When Ca1 Cu1 Mg14 in Amm2 is calculated with r²SCAN, the Ca 3d partial density of states at the Fermi level per eV per Ca atom is 0.85 and the Cu 3d partial density of states at the Fermi level per eV per Cu atom is 0.060. When Co1 Fe1 Ir1 Ni1 in Pmmm is calculated with r²SCAN (remark: metallic, and in good metals electrons carry most of the heat), the K/μ is 2.38, the longitudinal speed of sound is 5.21 km s⁻¹, the transverse elastic wave velocity v_t is 2.70 km s⁻¹, the average elastic wave velocity v_m is 3.03 km s⁻¹, the T_Debye is 393 K and the κ_ph,min is 1.1 W m⁻¹ K⁻¹. We ran r²SCAN on Cr1 Ir5 P1 in P4/mmm and found that its real permittivity ε′ at 633 nm is -6.1 and its imaginary dielectric function ε_2(633 nm) is 29. We ran r²SCAN+rVV10 on Ba2Mg2Bi3 in C2/m and found that its hole mass along the b-axis is 0.19 m_0, its valence-band hole effective mass at an angle of 5° to the reciprocal axis c* is 0.67 m_0 and its m* of holes at 5° from the a-axis is 3.4 m_0. We ran r²SCAN on In1 O6 Ru1 Sr2 in P2_1/c and found that its net magnetic moment μ is 0.00 Bohr magnetons per atom. When F11 O1 V3 in P-1 is calculated with r²SCAN+U+rVV10 shifted to the HSE06 gap, the direct absorption onset at α = 1 μm⁻¹ is 3.59 eV, the calculated absorption onset energy minus bandgap is 0.05 eV, the direct absorption onset at α = 10 μm⁻¹ is 4.12 eV, the direct optical absorption coefficient α at λ = 589 nm is 0.00 per μm and the η_max of an ideal 0.5 μm thick solar cell (direct transitions only) is 0.9 %. When Cl6 Mg1 Ni2 in C2/m is calculated with r²SCAN+U+rVV10, the calculated minimum direct energy gap is 3.38 eV. When Rb2CaMgSb2 in P-4m2 is calculated with r²SCAN+rVV10, the m_e* (DOS) is 0.20 m_0, the effective density of states in the conduction band at 300 K is 2.2e+18 cm⁻³, the splitting between the lowest and second-lowest conduction bands is 0.56 eV, the hole eff. mass is 1.7 m_0, the DOS effective mass m*_DOS (holes) is 5.2 m_0 and the VB effective density of states at 300 K is 3e+20 cm⁻³. We ran r²SCAN+rVV10 on Cs1 Cu1 S4 W1 in P2_1/m and found that its average Bader charge of Cs is 0.84 e, its average Bader charge of Cu is 0.52 e, its average Bader charge of W is 1.75 e and its average Bader charge of S is -0.78 e. When Co1 H3 Sc1 in Cmcm is calculated with HSE, the calculated minimum direct energy gap is 0.95 eV. We ran HSE on Bi1 Ca2 Cr1 O6 in Cmc2_1 and found that its calculated minimum direct energy gap is 2.47 eV and its calculated fundamental gap including spin–orbit effects is 2.47 eV. We ran r²SCAN on Cu7 O20 S2 Te2 in P-1 and found that its S 3p orbital occupancy per atom is 1.2, its mean energy of the filled sulfur 3p states measured from the Fermi level is -7.10 eV, its O 2p orbital occupancy per atom is 4.9 and its mean energy of the filled oxygen 2p states measured from the Fermi level is -3.72 eV. We ran r²SCAN on Cu3 Hf2 Zr3 in Immm and found that its V_zz(Hf) is 14.1 ×10²¹ V/m², its η of the EFG at Hf is 0.18, its modulus of the hafnium nuclear quadrupole coupling e²Qq/h is 1149 MHz and its highest Hf NQR frequency is 245 MHz. We ran HSE on triclinic rubidium bichromate in P-1 and found that its calculated minimum direct energy gap is 4.28 eV and its calculated fundamental gap including spin–orbit effects is 4.27 eV. We ran r²SCAN on In1 Pt4 Y1 in F-43m and found that its plasma frequency is 3.62 eV, its square root of the mean-square Fermi velocity is 3.93 ×10⁵ m/s and its resistivity–mean free path product (ρλ) is 15.4 ×10⁻¹⁶ Ω m². When Gd2 Zn17 in R-3m is calculated with r²SCAN, the mean atomic volume is 15.6 Å³/atom. Experiment gives Gd2 Zn17 (R-3m) a volume of 16.19 Å³/atom (diffraction). When CmCrPo2O in C2/m is calculated with r²SCAN, the average QTAIM charge on Cm is 1.86 e, the average Bader charge of Cr is 1.01 e, the average Bader charge of Po is -0.76 e and the average Bader charge of O is -1.35 e. We ran r²SCAN on niobium tin carbide in C2/m and found that its ε_2^inter(3 eV) is 19 and its ε_2^inter(5 eV) is 11. We ran r²SCAN on As2 In1 Pd7 Te2 in I4/mmm and found that its ε_2^inter(0.5 eV) is 35, its ε_2^inter(0.75 eV) is 32, its ε_2^inter(1 eV) is 52, its ε_2^inter(1.25 eV) is 56, its ε_2^inter(1.5 eV) is 33 and its ε_2^inter(2 eV) is 22. When Ga3 Ge1 in Pm-3m is calculated with r²SCAN, the optical absorption per unit volume of a small spherical particle in water between 400 and 700 nm is 2.5 μm²/μm³ and the optical absorption per unit volume of a small spherical particle in water between 700 and 1350 nm is 0.70 μm²/μm³. We ran r²SCAN+rVV10 on Ba5 Bi2 in C2/c and found that its elastic stiffness constant C11 is 29.4 GPa, its elastic stiffness constant C12 is 10.2 GPa, its elastic stiffness constant C13 is 15.3 GPa, its elastic stiffness constant C22 is 24.2 GPa, its elastic stiffness constant C23 is 14.4 GPa and its elastic stiffness constant C33 is 40.4 GPa. We ran r²SCAN+rVV10 shifted to the HSE06 gap on K3 La3 S8 Sn1 in R-3m and found that its n_⊥c (λ = 589 nm) is 2.41 and its real part of the refractive index for E ∥ c at 589 nm is 2.20. We ran r²SCAN+U on vanadium(II) oxide in Pmmn and found that its G is 105 GPa, its Young's modulus of elasticity is 264 GPa, its ν is 0.26, its ρ_calc is 5.55 g/cc, its inverse volume compressibility is 178 GPa and its universal anisotropy index (5G_V/G_R + K_V/K_R − 6) is 1.5. Experiment gives VO (rock-salt, Fm-3m) a density of 5.758 g/cm³ (287 K). When Dy1 Li1 O2 in Pnma is calculated with r²SCAN, the V_zz(Li) is -0.26 ×10²¹ V/m², the η of the EFG at Li is 0.11, the modulus of the lithium nuclear quadrupole coupling e²Qq/h is 0.249 MHz and the highest Li NQR frequency is 0.125 MHz.